{"compound": "LaFI2", "space_group": "P63/mmc", "method": "TPSS", "directionally averaged hole effective mass (harmonic mean) [m_e]": 0.769}
{"compound": "(001) SrCaInN surface", "space_group": "Cmcm", "system": "14.8 Å thick", "method": "HSE06", "remark": "doubtful: it includes the strain energy of another functional's geometry", "E_surf [J m⁻²]": 0.62}
{"compound": "YLF (LiYF4)", "method": "PBEsol", "low-frequency dielectric constant": 8.1}
{"compound": "Cd5HgO6", "space_group": "C2/m", "method": "rev-vdW-DF2", "energy relative to the composition-weighted average of HgO and CdO in their C2/c forms [meV/atom]": 21.73}
{"compound": "(010) AgGaSTe surface", "space_group": "Cc", "system": "12.7 Å thick", "method": "mBEEF", "remark": "doubtful: it includes the strain energy of another functional's geometry", "E_surf [J m⁻²]": 0.25}
{"compound": "rock-salt CdS", "space_group": "Fm-3m", "measured": "CdS (F-43m): volume = 24.81 Å³/atom (diffraction)", "method": "PBEsol", "volume per atom [Å³ per atom]": 19.7}
{"compound": "benitoite-type BaSi4O9", "system": "substitutional Cu impurity at the Si site (Cu_Si) (6-fold site), 1 of 8 replaced", "method": "AM05", "total magnetization of the cell [μ_B]": 1, "largest atomic spin magnetic moment [μ_B]": 0.474}
{"compound": "(11-20) BaSrPt surface", "space_group": "P3m1", "system": "4.4 Å thick", "method": "PBEsol", "remark": "doubtful: this method may have relaxed the cell to another structure than the given one", "workfunction [eV]": 2.34}
{"compound": "KTl2Br3", "space_group": "C2/m", "system": "substitutional Te impurity at the Br site (Te_Br) (site 2 of 2), 1 of 15 replaced", "method": "HLE16", "total magnetization of the cell [μ_B]": 0.988, "largest atomic spin magnetic moment [μ_B]": 0.430}
{"compound": "(11-20) LaAlWO6 surface", "space_group": "P312", "system": "10.1 Å thick", "method": "PBEsol", "ionization energy [eV]": 7.02}
{"compound": "La2Fe3", "space_group": "P-3m1", "method": "PBEsol", "bulk modulus K [GPa]": 33}
{"compound": "Ta5Si3", "space_group": "Fmmm", "system": "substitutional Pd impurity at the Si site (Pd_Si) (9-fold site), 1 of 12 replaced", "method": "HSE06", "electronic DOS in a window of about ±0.4 eV centered on the Fermi energy [states/eV per atom]": 0.235}